Calculations on GaAs (P63/mmc) (on the lattice of AlAs) with PBEsol (remark: without LO-TO splitting) yield an ω_max(Γ) of 206 cm⁻¹. In the lab, unstrained GaAs (F-43m) shows a highest zone-centre phonon of 269 cm⁻¹ (far-infrared ellipsometry).
With LDA, we obtain for Zr₂SrBaO₆ (P4/mmm) (P = 3 GPa) a calculated minimum direct band gap of 3.424 eV.
Calculations on Ge₂SeTe (R3̄m) (P = 1.5 GPa) with PBE yield a relative volume change of -2.633 %.
Calculations on tetragonal barium dioxide (I4/mmm) (under uniaxial strain of +1% in the [100] direction) with GLLB-SC yield a CBM effective mass of 0.56 m_0.
Calculations on WMoO4 (P-6m2) (-2% biaxial strain in the (0001) plane) with LDA yield a V/N of 11 Å3/atom.
Calculations on ScFeTa2O8 (Imm2) with PBE yield an enthalpy of formation of -2.6 eV atom⁻¹.
Calculations on Al4Se3S (P3m1) (+0.8% biaxial strain in the (0001) plane) with r2SCAN+D3(BJ) yield an orientationally averaged effective hole mass (harmonic average) of 0.542 m_0, a strain energy per atom of 1.176 meV/atom and a mean in-plane stress σ∥ (positive = tensile) of 1.006 GPa.
Calculations on Nb₂S₃Se (P3m1) with PBE+D3(BJ) yield an average DOS within approximately ±0.2 eV of the Fermi level of 0.883 states/eV per atom.